Simulation summary

With HSE, we obtain for the (100) surface of HgZn2Te3 (space group I-4m2) (4.4 Å film) an electron affinity of 3.19 eV. With HSE, we obtain for the (100) surface of Cd4MnS4Se (space group I-4) (9.2 Å film) an electron affinity of 3.84 eV. Experiment gives ZnO (P63mc) an electron affinity of 4.38 eV ((11-20) face). With HSE, we obtain for the (112̄0) facet of ZnO (space group R3m) (d_slab = 4.8 Å) an electron affinity of 3.66 eV. Calculations on a (010) film of In5P4Sb (about 11 Å thick ({110} on the underlying cubic axes), with As for the outermost P) with LDA yield an electron affinity of 4.35 eV. Calculations on the (0 0 1) facet of LiCaAs (space group Pnma) (d_slab = 3.9 Å) with HISS yield an electron affinity of 1.60 eV. Calculations on the (0 0 1) facet of MnSe₂O₅ (space group C2/c) (d_slab = 10.2 Å) with LDA yield an electron affinity of 3.41 eV. With GGA-PBEsol, we obtain for a (110) film of RaTe (about 13 Å thick, with Ba for the outermost Ra) an electron affinity of 2.71 eV. Calculations on the (10-10) surface of K2UF6 (space group P-62m) (22.7 Å film) with HISS yield an electron affinity of 1.00 eV. With r²SCAN, we obtain for an atomically thin sheet of HgPH₃ (space group P2₁/m) (2-layer) an electron affinity of 2.77 eV. Calculations on the (0 1 0) facet of Sr₂ZnNBi (space group P2₁/m) (d_slab = 6.3 Å) with GGA-PBEsol (remark: doubtful) yield an electron affinity of 3.02 eV. With r²SCAN, we obtain for the (0 0 1) facet of Ca₂RhF₈ (space group C2/m) (d_slab = 4.2 Å) an electron affinity of 7.78 eV. Calculations on the (0 1 0) facet of BiGaO₃ (space group Pmc2₁) (d_slab = 17.6 Å) with LDA yield an electron affinity of 4.41 eV. Calculations on a neutral selenium vacancy defect (3-fold site) in a sheet of Bi₂SSe₂ (35 atoms per supercell) with WC (remark: doubtful) yield an electron affinity of 5.04 eV. Calculations on an atomically thin sheet of Hf₃Ti₂S₄Se₆ (space group Cm) (2-layer) with mBEEF yield an electron affinity of 5.62 eV. Calculations on the (110) surface of GaAlNAs (space group Pmn21) (12.6 Å film) with r²SCAN yield an electron affinity of 5.11 eV. With HSE, we obtain for the (010) surface of Pb2FeBiO6 (space group C2/m) (8.5 Å film) (remark: not the ground state) an electron affinity of 4.64 eV.